Computed values

trigonal C1 Ti1 in P3m1 | DFT-PBE | volume: 11.4 Å³/atom; vs measured: C1 Ti1 (Fm-3m): volume = 10.13 Å³/atom (diffraction)
tetragonal Fe1 Mn3 Ni12 in P4/mmm, +4.5% biaxial strain in the (001) plane, other dimensions held | DFT (LDA) | net magnetic moment μ: 1.14 μ_B/atom
hexagonal As1 Nb1 in P-6m2 | PW91 | density of states N(E) averaged over approximately E_F ± 0.2 eV: 0.213 states/eV per atom
6H-SiC, -0.8% biaxial strain in the (0001) plane | DFT-PBE | volume: 10.4 Å³/atom; vs measured: unstrained SiC (6-layer polytype, P63mc): volume = 10.36 Å³/atom (diffraction)
rhombohedral Ga1 In2 O6 Sc1 in R3, +1.5% biaxial strain in the (0001) plane | DFT-PBE | E_strained − E_unstrained: 5.257 meV/atom | avg. in-plane stress (+ = tension): 4.833 GPa
hexagonal Cr1 S4 V1 in P-6m2, -0.75% biaxial strain in the (0001) plane | DFT (LDA) (remark: doubtful) | E_strained − E_unstrained: 1.355 meV/atom | avg. in-plane stress (+ = tension): -1.998 GPa
monoclinic Cd3 S2 Te1 in C2/m, +0.75% shear strain between [010] and [100] | DFT-PBEsol | density of states N(E) averaged over approximately E_F ± 0.4 eV: 0.151 states/eV per atom | E_strained − E_unstrained: 0.107 meV/atom | tangential stress: 0.206 GPa
Heusler Cu2CoSn | DFT (r2SCAN) | max. atomic spin moment m_s: 1.505 μB
tetragonal Nb1 O8 Zr3 in I4/mmm, at 4.5 GPa | DFT-PBE | volume: 10.8 Å³/atom
TaNbC2 in P-6, at 10 GPa | LDA (VWN) | density of states N(E) averaged over approximately E_F ± 0.4 eV: 0.530 states/eV per atom
Mg3Sn in Pm-3m | PW91 | volume: 22.7 Å³/atom
Sr2HfSnO6 in Fm-3m | rVV10 | conduction-band effective mass: 0.35 m₀